DFT results

At the PW91 level, Ni shows a DOS near EF (about ±0.2 eV) of 1.680 states/eV per atom, an average Fermi velocity of 2.822 10⁵ m/s, a degree of spin polarisation around EF of -79.33 % and a maximum site-projected spin moment of 0.675 μB. When it is measured, the ordered moment is 0.62 μB (for Ni, neutron scattering).